Calculated properties

With PET-OMAD-S (machine-learned potential), we obtain for α-quartz silicon(IV) oxide (at p = 2 GPa) a cell volume per atom of 12.2 Å3/atom. When SiO2 (P3121) at ambient pressure is measured, the volume is 12.58 Å³/atom (diffraction).